DFT results

Formula  Symmetry  System  observed  Method  Remark  Result
cubic double perovskite AlO6Sr2Ta  -  at 10 GPa  -  DFT-PBEsol  -  minimum optical phonon frequency ω_min at the Γ point (imaginary modes negative) -60.87 cm⁻¹
ordered Ti0.25Hf0.75B  Pmm2  -  -  HSEsol+SOC  -  mean density of states in a window of roughly ±0.2 eV centred on EF 0.362 states/eV per atom
Au5GeSb  P4/mmm  -  -  DFT-HSE06  doubtful: it includes the strain energy of another functional's geometry  formation energy per atom 0.07 eV atom⁻¹
CMgN2  Pnma  at 3 GPa  -  DFT-r2SCAN  without LO-TO splitting  highest phonon wavenumber at q = 0 (without LO–TO splitting) 2189 cm⁻¹
Ba2BrSb  R-3m  -  -  GLLB-SC  -  direction-averaged hole mass mh (harmonic mean) 0.804 m_e
AlNaSe3SnTe  P1  at 4 GPa  -  PBEsol+D3(BJ)  -  computed Eg 1.69 eV
GeLi2Se2Te  Imm2  -  -  DFT-r2SCAN  -  longest Te–X distance (X = first-shell neighbor) 2.868 Å
SnCd4Se5  I-4  -  -  DFT-r2SCAN  -  minimum optical phonon frequency ω_min at the Γ point (imaginary modes negative) 36.99 cm⁻¹
AgCuZr  P4/nmm  on the lattice of ZrPdAg  -  DFT-PBEsol  -  ρλ along the c-axis 16.22 10⁻¹⁶ Ω m²
Al2BP3  P3m1  +3% uniaxial strain along [0001]  -  PET-OMat-S (machine-learned potential)  -  E(ε) − E(0) 9.446 meV/atom; uniaxial tensile stress (negative in compression) 5.710 GPa
ordered Ga0.25Al0.75As0.25Sb0.75  Amm2  at 2 GPa  -  N12  -  minimum optical phonon frequency ω_min at the Γ point (imaginary modes negative) 45.67 cm⁻¹
AlCuGa2La  I-4m2  -  -  DFT-HSE06  without LO-TO splitting  highest phonon wavenumber at q = 0 (without LO–TO splitting) 292 cm⁻¹
orthorhombic Ga2Se3  -  -  Ga2Se3 (Cc): volume 24.56 Å³/atom (diffraction)  DFT-PBEsol  -  V/N 24.4 Å³/atom
SeTeTi  F-43m  -  -  DFT (LDA)  -  computed Eg 0.00 eV
Ga4Sb2SnTe  I-42m  at 2 GPa  -  DFT-r2SCAN  -  volume change -3.702 %
As2CuPtSr2  P-6m2  -  -  DFT-HSE06  -  mean density of states in a window of roughly ±0.2 eV centred on EF 0.232 states/eV per atom; polycrystalline shear modulus in the Voigt-Reuss-Hill approximation 37.92 GPa; polycrystalline Young's modulus (Hill) 96.23 GPa; C11 152.3 GPa; C12 72.23 GPa; C13 28.65 GPa
S4WZr  P-6m2  -  -  HSE06+D3(BJ)  -  computed Eg 0.00 eV
zincblende InSb  -  +2% uniaxial strain along [110], other dimensions held  unstrained InSb (zincblende, F-43m): band gap 0.18 eV (298 K)  HISS  -  computed Eg 0.56 eV
C4HfMo3  Cmmm  -  -  HISS  -  V/N 10.5 Å³/atom
InPt2SrZn  I-4m2  -  -  DFT-HSE06  -  computed Eg 0.00 eV
CuIr2W  I4/mmm  -  -  r2SCAN+SOC  -  formation energy per atom -0.18 eV atom⁻¹
AlBP2  P-4m2  -  -  DFT-PBEsol  without LO-TO splitting  highest phonon wavenumber at q = 0 (without LO–TO splitting) 666 cm⁻¹
InNi  P6_3/mmc  -  -  r2SCAN+rVV10  -  mean density of states in a window of roughly ±0.4 eV centred on EF 0.536 states/eV per atom
In4N4SZn  R3m  +2% biaxial strain in the (0001) plane, other dimensions held  -  DFT-r2SCAN  -  mean nearest-neighbour distance 2.168 Å; shortest N–neighbor distance in the first coordination shell 1.964 Å; longest N–X distance (X = first-shell neighbor) 2.210 Å